Simulation summary

Formula  Symmetry  Method  Result  lab value
copper palladium oxide Cu2PdO3  C2/c  DFT (r2SCAN)  volume 11.3 Å³/atom  -
intermetallic Co3Al  Fm-3m  DFT (r2SCAN)  energy of formation -0.23 eV/atom  -
AgCd  R-3  DFT (r2SCAN)  energy of formation 0.03 eV/atom  AgCd (Pm-3m): formation enthalpy = -18 kJ/mol, or -0.093 eV/atom
rubidium lanthanum selenide RbLaSe2  R-3m  r²SCAN+rVV10  density 4.72 g/cm³; energy above competing phases -142 meV/atom; cohesive energy 4.70 eV/atom  -
Cu3ScS3  R-3  hybrid DFT (HSE06)  theoretical band gap 1.94 eV  Cu3ScS3 (trigonal, P-3): band gap = 1.86 eV (thermal gap from conductivity)
BeB2O4  Pmn21  DFT-PBE  theoretical band gap 7.35 eV  -
sodium iron oxide Na5Fe3O8  C2/m  r²SCAN+U  volume 10.6 Å³/atom  -
cesium indium oxide CsInO2  R-3m  DD-r²SCANH with spin-orbit coupling  theoretical band gap 4.59 eV  -